Simulation summary

With DD-r2SCANH, we obtain for C2H8IN (space group C2/m) (under 3 GPa) a calculated direct gap Eg,dir of 7.287 eV. Calculations on Sn2H7N3O2 (space group P-1) with rVV10 yield a calculated direct gap Eg,dir of 2.577 eV. Calculations on Hf2Ni2AlAs (space group I-42d) with DD-r2SCANH yield a calculated direct gap Eg,dir of 0.855 eV. With evGW0@PBEsol, we obtain for Y6WO12 (space group R-3) a calculated direct gap Eg,dir of 5.325 eV. Calculations on Lu3CuO6 (space group P-1) (-1.5% [010] uniaxial strain) with HSE06 yield a calculated direct gap Eg,dir of 2.301 eV. With r2SCANh, we obtain for Ag2HfSeO6 (space group R3) a calculated direct gap Eg,dir of 1.743 eV and a median energy of optical excitations of 8.896 eV. With v2-sregTM, we obtain for Ga3AlP2As2 (space group Fmm2) (+1.5% biaxial strain in the (100) plane) a calculated direct gap Eg,dir of 1.457 eV. With PBEsol, we obtain for fergusonite YNbO4 (space group C2/c) (-2.25% isotropic strain within the (010) plane) a calculated direct gap Eg,dir of 3.743 eV. As measured, unstrained YNbO4 (monoclinic fergusonite, C2/c) has a band gap of 4.55 eV (powder, UV-vis diffuse reflectance). With GW (G0W0 from PBE), we obtain for MoF6 (space group Im-3m) (under 6 GPa) a calculated direct gap Eg,dir of 8.213 eV. Calculations on Cd4Bi3SbO14 (space group C2/m) with HSE06 yield a calculated direct gap Eg,dir of 0.956 eV. Calculations on Ca4GeTe2S3 (space group C2) with PBEsol yield a calculated direct gap Eg,dir of 1.723 eV. Calculations on Mg2Cd3S4Se (space group Imm2) (in the unit cell of Mg2Zn3S4Se) with r²SCAN yield a calculated direct gap Eg,dir of 2.619 eV. With HSE06, we obtain for ScB3N4 (space group P-43m) a calculated direct gap Eg,dir of 4.833 eV. With DD-r2SCANH, we obtain for SiCl3 (space group R-3) (+1.5% shear strain between [1-100] and [11-20]) a calculated direct gap Eg,dir of 8.726 eV. Calculations on Mg5Hg2Se3Te4 (space group R3m) with HSE06 yield a calculated direct gap Eg,dir of 1.249 eV. Calculations on HfSnSe4 (space group P-3m1) (+1% biaxial strain in the (0001) plane) with GW (G0W0 from PBE) yield a calculated direct gap Eg,dir of 1.627 eV. With MN15-L, we obtain for ordered Hf0.25Zr0.75O2 (space group I-42m) a calculated direct gap Eg,dir of 5.041 eV. With r2SCAN+SOC, we obtain for α-UCdO4 a calculated direct gap Eg,dir of 2.288 eV. Calculations on C30H20OS (space group P-1) with HSE06+D3(BJ) yield a calculated direct gap Eg,dir of 2.012 eV. With HSE06, we obtain for Pb2Sn6Se7S (space group Cm) (+2% isotropic strain within the (010) plane) a calculated direct gap Eg,dir of 1.035 eV. With rVV10, we obtain for Kr (space group P63/mmc) (at 1 GPa) a calculated direct gap Eg,dir of 6.873 eV. In experiments on Kr (solid, Fm-3m) at ambient pressure, the band gap is 11.6 eV (single crystal). With HSE06, we obtain for Zn4SeTe2S (space group Cm) (+1.6% [001] uniaxial strain, lateral dimensions fixed) a calculated direct gap Eg,dir of 1.758 eV, a hole effective mass mh* harmonically averaged over directions of 0.345 m₀, a strain energy of 1.603 meV per atom and a uniaxial tensile stress (negative in compression) of 1.411 GPa. With DD-PBE0, we obtain for KInBr3 (space group R-3) (in the unit cell of KInCl3) a calculated direct gap Eg,dir of 2.172 eV. Calculations on Pd3V2S8 (space group P-3m1) with LC-ωPBE yield a calculated direct gap Eg,dir of 6.980 eV.